Formula & Symmetry & Case & Functional & Remark & Result & measured \\
\hline
TiPtNi₂ & Cmcm & - & SevenNet-0 (machine-learned potential) & - & volume 12.9 Å³/atom & - \\
Mn₃ZnS₂Te₂ & R3m & - & r²SCAN & not the ground state & formation energy -0.77 eV/atom & - \\
Cd₂MgSeTe₂ & Imm2 & - & PET-OMAD-S (machine-learned potential) & without LO-TO splitting & highest zone-center phonon frequency 260 cm-1 & - \\
rock-salt scandium monosulfide & - & - & r²SCAN & - & bulk modulus 107 GPa & - \\
TiRh₂Cu & P4/mmm & - & r²SCAN & - & volume 13.4 Å³/atom & - \\
K2PtF4Cl2 & I4/mmm & - & r²SCAN & - & density 4.036 g/cm³; mean distance to the nearest neighbour 2.286 Å; lattice constant a 6.466 Å; lattice constant c 8.269 Å; mean distance from the K site to its 12 nearest neighbours 3.147 Å & - \\
zircon-type yttrium orthovanadate & - & - & LDA & - & formation energy -3.38 eV/atom & - \\
Ba₃Al₂Zn & P4/mmm & - & AM05 & - & volume 32.8 Å³/atom & - \\
Y3LuCo4 & Cm & - & GGA-PBEsol & - & density of states within about 0.2 eV of the Fermi level 0.945 states/eV per atom & - \\
La6ZnGaIn4 & I4/mmm & - & r2SCAN+D3(BJ)+SOC & - & density of states within about 0.4 eV of the Fermi level 0.663 states/eV per atom & - \\
Mg₂Hg₅S₇ & R3m & - & r2SCAN+rVV10+SOC & - & mean electron effective mass 0.07 m_e & - \\
SrBi₂O₆ & P-31m & +4.5% biaxial strain parallel to (10-10) & HSE & - & theoretical band gap 2.72 eV & unstrained SrBi2O6 (P-31m): optical gap = 2.0 eV (diffuse reflectance) \\
LiYSeTe & R3m & - & r²SCAN & - & density 4.848 g/cm³; mean distance to the nearest neighbour 2.913 Å; lattice constant a 4.200 Å; lattice constant c 20.35 Å; mean distance from the Li site to its 6 nearest neighbours 2.950 Å & - \\
GdPt₅Al₂ & I4/mmm & - & HSEsol & - & density of states within about 0.2 eV of the Fermi level 0.174 states/eV per atom; spin polarisation near the Fermi level -5.77 %; largest spin moment on one atom 7.050 μB & - \\
Al₂SnSe & I-42d & - & r2SCAN+D3(BJ)-ATM & - & theoretical band gap 1.37 eV & - \\
AgHg₂GaTe₄ & I-42m & - & r²SCAN & - & volume 33.1 Å³/atom & - \\
CoPt₇ & Fm-3m & - & GGA-PBEsol & doubtful & density of states within about 0.2 eV of the Fermi level 1.446 states/eV per atom; spin polarisation near the Fermi level -33.48 % & - \\
KScS₂ & R-3m & - & MS1 & - & volume 23.5 Å³/atom & volume = 22.76 Å³/atom (292 K, diffraction) \\
L12 PdCu₃ & Pm-3m & P = 1.5 GPa & LDA & without LO-TO splitting & highest zone-center phonon frequency 264 cm-1 & - \\
Y₄Au₃Cd & P4/mmm & - & r²SCAN & - & formation energy -0.81 eV/atom & - \\
Hg2ZnSTe2 & Cm & - & PET-MAD-S 1.6 (machine-learned potential) & - & lowest optical phonon at the zone centre (negative if imaginary) 23.84 cm⁻¹ & - \\
Au₂AgIn & I4/mmm & - & r²SCAN & - & formation energy -0.15 eV/atom & - \\
BeZn₃STe₃ & R3m & - & optB88-vdW & - & volume 25.3 Å³/atom & - \\
CaNiRuSi₂ & I-4m2 & same cell size and shape as CaPdRuSi₂ & HSE & without LO-TO splitting & highest zone-center phonon frequency 367 cm-1 & - \\
Ag₅Cu & P-3m1 & - & PET-MAD-S 1.6 (machine-learned potential) & - & formation energy 0.06 eV/atom & - \\
Na₃Sr₃AsSb₂ & P-62m & P = 6 GPa & HSE & - & theoretical band gap 1.66 eV & - \\
LiThNS & R-3m & same cell size and shape as LiThNSe & r²SCAN & - & lowest optical phonon at the zone centre (negative if imaginary) 88.11 cm⁻¹; mean electronic relative permittivity 5.591; long-wavelength refractive index (mean over directions) 2.365; birefringence (extraordinary less ordinary index) -0.093 & - \\
SrScZn₂Ga₂ & P-3m1 & same cell size and shape as SrYZn₂Ga₂ & GGA-PBEsol & - & lowest optical phonon at the zone centre (negative if imaginary) 77.40 cm⁻¹ & - \\
WTiNb₂C₄ & Pmm2 & - & MS2 & doubtful: it includes the strain energy of another functional's geometry & formation energy -0.11 eV/atom & - \\
Ta₄CuAg₂ & Cmmm & - & HSE & - & density of states within about 0.2 eV of the Fermi level 0.587 states/eV per atom; shear modulus (Hill average) 75.91 GPa; Young's modulus (Hill average) 200.3 GPa; Poisson's ratio (Hill average) 0.319; longitudinal speed of sound in a polycrystal 4.497 km/s; transverse speed of sound in a polycrystal 2.317 km/s & - \\
Zr₄InC₂Se & P-6m2 & - & SevenNet-0 (machine-learned potential) & - & lowest optical phonon at the zone centre (negative if imaginary) 54.13 cm⁻¹ & - \\
Cs2BaSn2Te4 & C2/m & - & GGA-PBEsol & without LO-TO splitting & highest zone-center phonon frequency 159 cm-1 & - \\